Calculated properties

optB88-vdW gives NiFe in Pm3̄m a magnetization M of 1.67 Bohr magnetons per atom. When Fe0.5Ni0.5 (alloy, Fm-3m) is measured, the saturation moment per atom is 1.65 μB (magnetisation).

PBE predicts that Li₃SnC₂ in Imm2 (at 2 GPa) has a longest Li bond length in the first coordination shell of 2.294 Å and a volume strain εV of -7.103 %.

Tersoff (force field) gives 2H-SiGe a volume per atom of 21.3 A^3/atom.

PBE predicts that Cd₂SSe in P4/mmm has a volume per atom of 22.3 A^3/atom.

WC gives TiTaC₂ in R3̄m a N(E) within ~0.2 eV of EF of 0.295 states/eV per atom and an avg. Fermi velocity vF of 6.733 10⁵ m/s.

optB88-vdW predicts that PtPd₂Co₃Si₃ in Amm2 has a N(E) within ~0.2 eV of EF of 0.867 states/eV per atom, a spin polarization P close to the Fermi level of -35.49 % and a largest atomic spin magnetic moment of 0.421 μB.

PBE gives Mn₂PdZn in P4/mmm (+2.4% biaxial strain in the (001) plane) (remark: not the ground state) a N(E) within ~0.2 eV of EF of 0.629 states/eV per atom, an avg. Fermi velocity vF of 4.461 10⁵ m/s, a spin polarization P close to the Fermi level of -39.66 %, a largest atomic spin magnetic moment of 3.679 μB, a strain energy of 4.484 meV atom⁻¹ and an average in-plane stress (σxx + σyy)/2 (tensile > 0) of 2.272 GPa.

HSE06 predicts that LiCuIn₂Se₄ in I4̄ (-2.4% biaxial strain in the (001) plane) has a computed E_gap of 1.34 eV. Measurements on unstrained LiCuIn2Se4 (alloy, I-42d) find a band gap of 1.5 eV.

PET-OMAD-S (machine-learned potential) gives WMo in C2/m (+1.5% uniaxial strain along [010], other dimensions held) a strain energy of 4.337 meV atom⁻¹ and an axial stress under uniaxial loading (tensile positive) of 5.914 GPa.

PBE predicts that scheelite-type zirconium(IV) silicate (+0.5% biaxial strain in the (001) plane) has a lattice strain Δd/d0 of the (001) planes of -0.469 %.

HSE06 gives a sheet of CrCl3 (+1% biaxial strain in its plane) a magnetization M of 0.75 Bohr magnetons per atom.

PBEsol predicts that TiNiAl₂ in Pmc2₁ (+2% biaxial strain in the (100) plane) (remark: doubtful) has a longest Al bond length in the first coordination shell of 2.999 Å.

PET-OMat-S (machine-learned potential) predicts that Ta3Ga2 in P4/mbm (-2% biaxial strain in the (110) plane) has a strain energy of 14.97 meV atom⁻¹ and an average in-plane stress (σxx + σyy)/2 (tensile > 0) of -7.389 GPa.

PW91 gives GeSi₂C₂Sn in P3m1 a N(E) within ~0.2 eV of EF of 0.127 states/eV per atom.

PET-OMAD-S+D3(BJ) (machine-learned potential) gives LiCaP in P6̄2m an isotropic shear modulus μ (Hill approximation) of 47.17 GPa, an E_Hill of 110.8 GPa, a C11 of 103.2 GPa, a C12 of 19.80 GPa, a C13 of 35.43 GPa and a C33 of 129.2 GPa.

r²SCAN predicts that Ga₂GeSiO₇ in Cm (remark: doubtful) has a hole effective mass (harmonic mean over directions) of 2.114 m₀.

PBEsol predicts that MgZn₅O₆ in P3m1 (+2% uniaxial strain along [1-100]) has a volume per atom of 11.9 A^3/atom.

PBE0@PBE gives a sheet of Bi2Te2S (+4% biaxial strain in its plane) a computed E_gap of 1.62 eV.

PBE predicts that LaBiFe₂O₆ in R3 (+2% biaxial strain in the (0001) plane, other dimensions held) has a largest atomic spin magnetic moment of 3.732 μB and an average in-plane stress (σxx + σyy)/2 (tensile > 0) of 6.243 GPa.

PBE gives monoclinic hafnium(IV) oxide a compression modulus of 204 GPa. Experiment gives it a bulk modulus of 195 GPa (X-ray diffraction under pressure).

PBEsol predicts that Ga3AlAs4 in P1 (Cm order with 42% unlike pairs) has a volume per atom of 23.0 A^3/atom.

r²SCAN gives rhombohedral Sb in R-3m a volume per atom of 31.5 A^3/atom. When it is measured, the volume is 29.99 Å³/atom (78 K, diffraction).

PBE gives Lu₂FeCo₃ in P6₃/mmc a largest atomic spin magnetic moment of 2.250 μB.

PBEsol predicts that K2TaCl6 in Fm-3m (+2% uniaxial strain along [110]) has a N(E) within ~0.2 eV of EF of 0.786 states/eV per atom, a strain energy of 0.348 meV atom⁻¹ and an axial stress under uniaxial loading (tensile positive) of 0.400 GPa.

MACE-MPA-0 (machine-learned potential) predicts that Mn₂AlC₂ in Cmmm (remark: doubtful: it relaxed to a cell whose proportions differ from the given one's by over 8%) has a volume per atom of 8.6 A^3/atom.

PBEsol predicts that IrAl₅ in R3̄c (+1.6% biaxial strain in the (0001) plane) has an a of 4.746 Å, a c of 27.93 Å, a calculated density of 5.982 g/cc, a ⟨dNN⟩ of 2.720 Å, a minimum distance from Ir to its nearest neighbors of 2.741 Å and a longest Ir bond length in the first coordination shell of 2.802 Å.

SevenNet-l3i5 (machine-learned potential) gives Cd₃S₂Se in P3m1 a formation energy of -0.64 eV per atom.

PBE predicts that Zr₄CoHg in I422 has a formation energy of -0.09 eV per atom.

PBEsol predicts that Rb₃Ge₃Br₂ClI₆ in Cm (+0.75% biaxial strain in the (001) plane) has an a of 13.55 Å, a b of 8.316 Å, a c of 9.881 Å, a calculated density of 4.276 g/cc, a ⟨dNN⟩ of 2.884 Å and a minimum distance from Br to its nearest neighbors of 2.520 Å.

LDA+U predicts that BaPbTi₂O₆ in P4/mmm has a volume per atom of 12.3 A^3/atom.

PET-MAD-S 1.6 (machine-learned potential) predicts that In4Ga4P5As3 in P1 has an isotropic shear modulus μ (Hill approximation) of 36.52 GPa, an E_Hill of 92.56 GPa, a configurational energy relative to the ordered Cm structure containing 50% unlike pairs of -2.411 meV atom⁻¹, a Voigt-Reuss-Hill Poisson ratio ν_VRH of 0.267, an empirically predicted hardness HV of 5.514 GPa and a polycrystalline longitudinal sound velocity of 4.861 km s⁻¹.

PBE predicts that Al₃NP₂ in P3m1 (-3% biaxial strain in the (0001) plane) has a volume per atom of 16.4 A^3/atom.